Calculated properties

Compound  Symmetry  Functional  Result  measured
Nb22Se5S6  C2/m  r2SCAN meta-GGA  net moment 0.00 μB per atom  -
vanadium pentoxide  Pnnm, orthorhombic  HSE06 hybrid DFT  energy of formation -2.35 eV per atom  V2O5 (Pmmn): formation enthalpy -1551 kJ/mol (powder, 298 K, standard enthalpy quoted from the CRC Handbook)